Calculated properties

crystal; symmetry; system; functional; remark; result; measured
Rb₂CdF₂Cl₂; P4/mmm, no. 123; -; DFT (LDA); doubtful: it includes the strain energy of another functional's geometry; formation energy -2.22 eV/atom; -
SmYAu2Bi4; P4mm; -; DFT-PBEsol; -; formation energy -0.59 eV/atom; -
Mg₄SnZnO₆; P2/m, no. 10; at p = 4 GPa; HSE06@PBE; -; calculated band gap 1.39 eV; -
BaCaNb₂O₆; P4/mmm, no. 123; -4.5% biaxial strain in (001), no Poisson relaxation; PET-OMat-S (machine-learned potential); -; "energy relative to the unstrained cell 83.81 meV/atom; mean in-plane stress, positive in tension -24.67 GPa"; -
Ba₂TiPbO₆; Amm2, no. 38; biaxially strained by +1.5% in the (001) plane; DFT (r2SCAN); -; "longest distance from Ba to its first shell of neighbours 3.057 Å; strain normal to the (001) plane -1.010 %"; -
rock-salt SrS; Fm3̄m, no. 225; -; GW (G₀W₀@PBE); -; calculated smallest direct gap 4.594 eV; smallest direct gap = 4.83 eV (NaCl structure, 2 K, at X)
MgGeO₂; P4mm, no. 99; at p = 3 GPa; rev-vdW-DF2; doubtful; hole mass (harmonic mean over directions) 1.696 m_e; -
Zn₃In₂S₆; P3m1, no. 156; +2.25% [11̄00] uniaxial strain; r2SCAN+D3(BJ); -; calculated band gap 0.35 eV; unstrained Zn3In2S6 (P3m1): band gap = 2.8 eV (optical absorption)
Y₂HfSiO₇; Cm, no. 8; -; DFT-PBEsol; -; mean distance from the Si site to its 4 nearest neighbours 1.666 Å; -
1T-HfSe₂; P3̄m1, no. 164; biaxially strained by -3% in the (0001) plane; PBE+D3(BJ); -; "lattice constant a 3.602 Å; lattice constant c 6.149 Å; density 8.085 g/cm³; mean distance to the nearest neighbour 2.645 Å; shortest distance from Hf to its first shell of neighbours 2.645 Å; longest distance from Hf to its first shell of neighbours 2.645 Å"; "unstrained HfSe2 (P-3m1): density = 7.46 g/cm³; unstrained HfSe2 (octahedral coordination, P-3m1): a = 3.748, c = 6.159 Å"
Pb₂SbI; P3m1, no. 156; -; PET-MAD-S 1.6 (machine-learned potential); -; volume 41.2 Å³/atom; -
BaSrHfSnO₆; Pmmm, no. 47; +1.6% [010] uniaxial strain, lateral dimensions fixed; DFT (r2SCAN); -; mean electron effective mass 0.36 m_e; -
ordered Na₀.₅Li₀.₅S; P3m1, no. 156; +1.5% biaxial strain in (0001), no Poisson relaxation; GW (G₀W₀@PBE); -; calculated band gap 2.82 eV; -
BaCrSTe; Pmm2; -; DFT (r2SCAN); doubtful: it includes the strain energy of another functional's geometry; formation energy -1.33 eV/atom; -
ordered Ga₀.₂Al₀.₈Sb; Imm2, no. 44; -1% [010] uniaxial strain; DFT-PBEsol; -; volume 29.1 Å³/atom; -
YBi₂O₄Cl; P4/mmm, no. 123; +2.25% [001] uniaxial strain, lateral dimensions fixed; DFT-PBE; -; mean electron effective mass 0.28 m_e; -